Simulation summary

compound	space group	system	theory	remark	result	experiment
ordered Mg2.5Cd0.5Pt2Au	I4/mmm	-	rev-vdW-DF2	doubtful: it includes the strain energy of another functional's geometry	formation energy referenced to the P4/mmm phases of Mg3Pt2Au and Cd3Pt2Au 4.312 meV per atom	-
Rb2TeCl6	I4/m	-	PBEsol	-	volume per atom 29.8 Å³ per atom	Rb2TeCl6 (Fm-3m): volume = 29.66 Å³/atom (diffraction)
MgBeC4	Cmmm	-	LDA	doubtful	directional harmonic mean hole mass ⟨1/mh*⟩⁻¹ 1.556 mₑ	-
ordered Sc0.25Ga0.25Al0.5N	Pmm2	+1.5% equibiaxial strain in (001)	r2SCAN	-	lattice parameter a 3.245 Å; unit cell dimension b 6.506 Å; unit cell dimension c 4.452 Å; ρ 3.969 g/cm³; average nearest-neighbour interatomic distance 1.941 Å; shortest Al–neighbor distance in the first coordination shell 1.915 Å	-